r²SCAN gives FeNa₄O₃ in Cc (spin polarisation off) an average volume per atom of 14.3 Å^3/atom. Measurements on FeNa4O3 (Cc) find a volume of 14.99 Å³/atom (diffraction). PBEsol predicts that Zn₂AlPtEu in Imm2 has an average volume per atom of 18.7 Å^3/atom. PET-OMAD-S (machine-learned potential) gives a sheet of MoW2S6 a lowest optical-branch frequency at the BZ center (negative for an imaginary mode) of 141.2 cm⁻¹. r2SCAN+rVV10 gives HfN in F4̄3m (remark: doubtful: it includes the strain energy of another functional's geometry) a ΔE relative to P63/mmc of 273.1 meV per atom.